Computed values

FeCoPd2(110) (#47), slab thickness = 6.6 Å; PW91; vacuum work function 4.7 eV
bcc Ta, substitutional Sc, 1/32 substitution; PBEsol; energy of substitution 0.9 eV
ordered In0.6Al0.4As0.4Sb0.6 (#44); SevenNet-l3i5 (machine-learned potential); G_VRH 17.70 GPa; Young's modulus (Voigt–Reuss–Hill average) 47.09 GPa; isotropic Poisson ratio (VRH) 0.330; H_V (empirical estimate) 2.673 GPa; v_L (polycrystal) 3.786 km s⁻¹; speed of sound (shear waves, polycrystal) 1.908 km s⁻¹
RbYS2(11-20) (#166), slab thickness = 8.2 Å; PBEsol; theoretical minimum direct energy gap 2.443 eV
TiTaRu2 (#123), neutral missing Ta atom, 32-atom supercell, elemental reference states; PBEsol; energy of formation 1.3 eV
PtPdTe4(001) (#14), slab thickness = 6.6 Å; PET-OMAD-S (machine-learned potential); surface energy per unit area 0.3 J/m2
corundum-type V2O3(0001), slab thickness = 9.6 Å; WC; vacuum work function 2.9 eV; vs measured: V2O3 (R-3c): work function = 4.9 eV (photoemission spectroscopy)
SnSi2CGe2 (I-4m2), (100) surface, 5.5 Å film; PBEsol (remark: doubtful); electronic DOS in a window of about ±0.2 eV centered on the Fermi energy 0.493 states/eV per atom
MgAg6Cl8 (#139), S at the Cl position (6-fold site), 1/16 substitution; MACE-MPA-0 (machine-learned potential); energy of substitution 1.3 eV
Li2MgSi (#215), Zn at the Li position (site 1 of 3), 1/16 substitution; r2SCAN; a-axis lattice constant 6.335 angstrom; average distance from the impurity site to the 8 nearest atoms 2.600 angstrom; per-atom volume change ΔV/V_0 0.237 %
Ga4TeSe2S (P2/m), Cl substituting for Te, 12.5% Cl; PBE+D3; theoretical energy gap between occupied and unoccupied states 0.000 eV
Ga3Te2Se, two-dimensional crystal; PBEsol; a-axis lattice constant 3.970 angstrom; b 22.98 angstrom; geometric thickness (center to center of the outermost atoms) 5.506 angstrom
ordered W0.75Mo0.25O3 (#75), F at the O position (site 6 of 6), 1/24 substitution; PBEsol; a-axis lattice constant 5.339 angstrom; lattice parameter c 7.791 angstrom; avg. dopant–NN distance 2.034 angstrom; per-atom volume change ΔV/V_0 2.623 %
BaPbZr2O6 (#38), neutral missing O atom (3-fold site), 30-atom supercell, elemental reference states; PBE (remark: doubtful: it includes the strain energy of another functional's geometry); energy of formation 4.9 eV
AlN, slab model of the (11-20) surface, around 11 angstroms thick, outermost aluminum swapped out for gallium; PBE; ionization potential 6.0 eV
In5P2As3 (R3m), (11-20) surface, 6.4 Å film; LDA; theoretical band gap 0.5 eV; vs measured: In5P2As3 (alloy, F-43m): band gap = 0.79 eV (film, 77 K, photoluminescence)
Sr2CuO2Br2 (#139), neutral missing Br atom, simulation box of 35 atoms; PBE+D4; electronic DOS in a window of about ±0.4 eV centered on the Fermi energy 0.099 states/eV per atom
Sn2GeSe6 (C2/m); PBE0@PBE; theoretical largest spacing between adjacent energy levels near the Fermi level 1.147 eV; theoretical energy gap between occupied and unoccupied states 1.147 eV
WGeSi (I4mm); AM05; electronic DOS in a window of about ±0.4 eV centered on the Fermi energy 0.206 states/eV per atom
ordered Hf0.5Zr0.5O2 (#115); r2SCAN; theoretical largest spacing between adjacent energy levels near the Fermi level 4.834 eV; theoretical energy gap between occupied and unoccupied states 4.834 eV
CaGa2As2(11-20) (#166), slab thickness = 4.0 Å; r2SCAN; ionization potential 4.2 eV
Pb2SnSe2Te (#139); LDA; formation energy from the elements -0.4 eV per atom
In2GaAs3(11-20) (#156), slab thickness = 8.4 Å; PBEsol; ionization potential 5.0 eV
ordered Zn0.75Cd0.25O (#221); optB88-vdW; volume 11 A^3/atom
WTiSe2Te2 (P-6m2), P substituting for Se, 25% P; r2SCAN; electronic DOS in a window of about ±0.4 eV centered on the Fermi energy 0.567 states/eV per atom
ZnTe; WC; electron effective mass 0.07 m_e; vs measured: electron mass = 0.13 m_e
TaTe2 (#194), two-dimensional crystal, 2 ML; PBE+D3(BJ); energy of cleavage 0.7 J/m2
rutile SnO2(100), slab thickness = 12.1 Å; CHGNet 0.3.0 (machine-learned potential); surface energy per unit area 0.9 J/m2
Cu3VSe4 (#215); r2SCAN; a-axis lattice constant 5.585 angstrom; vs measured: a = 5.569 Å (sulvanite type)
Heusler Co2MnGa(110), slab thickness = 6.1 Å; PBE (remark: doubtful); electronic DOS in a window of about ±0.2 eV centered on the Fermi energy 0.971 states/eV per atom
ordered Hf0.25Zr0.75O2(001) (#71), slab thickness = 10.4 Å; HSE06; theoretical band gap 4.2 eV
ordered Sb2S0.5SeTe1.5, Br at the Se position (6-fold site) in a sheet, 1/4 substitution; LDA (remark: doubtful); vacuum work function 4.6 eV